formula, symmetry, theory, cell volume per atom [Å³/atom], experiment
Ba2ZnSi2O7, "C2/c, No. 15", r²SCAN0, 14.7, "volume 14.81 Å³/atom (293 K, diffraction)"
delafossite CuCrO2, -, r²SCAN+rVV10, 10.7, volume 10.91 Å³/atom (diffraction)